| Compound | Symmetry | System | Method | Remark | Theoretical energy band gap [eV] | lab value |
|---|---|---|---|---|---|---|
| TiPt2Al | P4/mmm | -3% equibiaxial strain in (001) | r2SCAN meta-GGA | - | 0.00 | - |
| Ga6NP5 | P3m1 | - | M05 | - | 1.08 | - |
| TlCuSnTe3 | P2_1/m | - | DFT (PBEsol) | - | 0.00 | - |
| HZO | Cmmm | shear strain of +1.5% between the [100] and [001] directions | HSE06 hybrid DFT | - | 5.33 | - |
| Al2In2PAsSb2 | Amm2 | - | r2SCAN50 | - | 2.76 | - |
| wurtzite zinc sulfide | P6_3mc | wurtzite starting geometry | PBEsol+D3(BJ) | - | 2.28 | band gap = 3.91 eV (2H, 2 K, gap at Gamma) |
| K2NiF4 | I4/mmm | - | HSE06 hybrid DFT | not the ground state | 5.34 | - |
| MgIn2Se2Te2 | C2 | - | HSE03 | - | 1.70 | - |
| Sr3GeO5 | P-43m | - | r2SCAN meta-GGA | - | 2.83 | - |
| hcp iron | - | shear strain of +1.2% between the [11-20] and [1-100] directions | DFT (PBEsol) | - | 0.00 | unstrained Fe (Im-3m): band gap = 0 eV (a metal, no gap) |
| In2Ga4AlP7 | R3m | at a pressure of 4.5 GPa | HSE06 hybrid DFT | - | 1.92 | - |
| HfTi2PdNi3P4 | Pm | at a pressure of 8 GPa | SCAN | - | 0.00 | - |
| Hg5Se4Te | Immm | - | HSE06 hybrid DFT | - | 0.00 | - |
| Sn2Ge3Se5 | Immm | +3% equibiaxial strain in (001) | HSE06 hybrid DFT | - | 0.00 | Sn0.40Ge0.60Se (Pnma): band gap = 1.05 eV (nanostructure, diffuse reflectance) |
| Mg2La3YO8 | Amm2 | - | TASK | - | 3.99 | - |
| NbMo3S2Se6 | P3m1 | - | DFT (PBEsol) | - | 0.00 | - |